ordered Cs0.5Rb0.5LiZnS2 [C2] by r²SCAN => electron effective mass 0.31 mₑ
Rb2NaInI4 [P2/m] by r²SCAN => electron effective mass 0.55 mₑ
Sn2Bi2Te5 [P-3m1] by r2SCAN+rVV10 => lowest optical-branch frequency at the BZ center (negative for an imaginary mode) 23.90 cm^-1
spinel zinc gallium oxide, -1.5% uniaxial deformation along [111], cell otherwise fixed by r2SCAN+D3(BJ)-ATM (remark: without LO-TO splitting) => highest Γ-point phonon frequency 729 cm^-1; vs measured: unstrained ZnGa2O4 (Fd-3m): highest zone-centre phonon = 706 cm⁻¹ (powder, Raman)
dilead silicate [I4/mmm] by MACE-MPA-0 (machine-learned potential) (remark: doubtful: the cell is unstable against strain in DFT) => elastic constant C44 6.81 GPa, ν_VRH 0.352
Zn3TaVO8 [Cmc21] by PBEsol => volume 11.6 Å³/atom
Sr3CeHg4 [Im-3m] by PET-OMat-S (machine-learned potential) => transverse acoustic velocity vT in polycrystalline form 1.527 km/s, θD from the mean sound velocity 160.5 K
Y3Sc2In2N7 [R-3m] by PBEsol => lowest optical-branch frequency at the BZ center (negative for an imaginary mode) 62.18 cm^-1